| Crystal | Symmetry | Case | Theory | Volume per atom [A^3/atom] | observed |
|---|---|---|---|---|---|
| In2AlN3 | P-3m1 | - | DFT (PBEsol) | 11.1 | - |
| rock salt SrSe | - | +1.5% [001] uniaxial strain | DFT (PBE) | 31.8 | unstrained SrSe (Fm-3m): volume = 30.23 Å³/atom (diffraction) |
| ordered Hf0.25Ti0.75N | P-6m2, #187 | - | DFT (r2SCAN) | 10.0 | - |
| Sr2YTaO6 | I4/m, #87 | - | MACE-MPA-0 (machine-learned potential) | 14.6 | Sr2YTaO6 (P21/c): volume = 14.04 Å³/atom (293 K, diffraction) |
| B1 NbC | - | at 2.5 GPa | MEAM (force field) | 11.8 | NbC (Fm-3m) at ambient pressure: volume = 11.16 Å³/atom (diffraction) |
| zinc blende ZnS | F-43m, #216 | - | DFT (PBE) | 20.2 | volume = 20.51 Å³/atom (diffraction) |
| V3NbN4 | P4/mmm, #123 | - | r2SCAN+D3(BJ)-ATM | 9.2 | - |
| fluorite CdF2 | Fm-3m, #225 | at 6 GPa | WC | 12.5 | CdF2 (Fm-3m) at ambient pressure: volume = 13.03 Å³/atom (diffraction) |